Calculated properties

We ran LDA on nitratine (NaNO3) (at 2 GPa) and found that its volume per atom is 10.7 Å³ per atom. As measured, NaNO3 (R-3c) at ambient pressure has a volume of 12.48 Å³/atom (293 K, diffraction).
We ran PET-OMAD-S+D3(BJ) (machine-learned potential) on InSc2Al3N6 (Amm2) and found that its volume per atom is 9.9 Å³ per atom.
When ZnSiO3 (Imm2, no. 44) (+2% biaxial strain in the (010) plane) is calculated with PBEsol, the volume per atom is 9.0 Å³ per atom. Experiment gives unstrained ZnSiO3 (C2/c) a volume of 11.05 Å³/atom (diffraction).
When W2SiGe (C2/m) is calculated with optB88-vdW, the volume per atom is 15.5 Å³ per atom.
We ran GFN1-xTB (tight binding) on PbSi3C4 (P3m1) and found that its volume per atom is 12.6 Å³ per atom.
We ran PBE on rock-salt PbTe (Fm-3m) (+1% uniaxial strain along [001]) and found that its volume per atom is 35.8 Å³ per atom. When unstrained PbTe (Fm-3m) is measured, the volume is 33.36 Å³/atom (120 K, diffraction).
When AgBiPCl (Pm, no. 6) (at 1.5 GPa) is calculated with PET-OMat-S (machine-learned potential), the volume per atom is 23.1 Å³ per atom.
When TaNb3P4 (C2) is calculated with PBEsol, the volume per atom is 15.5 Å³ per atom.
When PtPdNi2Ge4 (Pm) (+2.25% biaxial strain in the (001) plane) is calculated with PBEsol, the volume per atom is 14.9 Å³ per atom.
When B2 ZnY (Pm-3m) is calculated with r2SCAN, the volume per atom is 22.7 Å³ per atom. In experiments on it, the volume is 22.90 Å³/atom (diffraction).
When NbWTi2O8 (Imm2) (+1% uniaxial strain along [010]) is calculated with PET-MAD-S 1.6 (machine-learned potential), the volume per atom is 11.1 Å³ per atom.
We ran PBE on HfTaC2 (P4/mmm, no. 123) and found that its volume per atom is 11.8 Å³ per atom.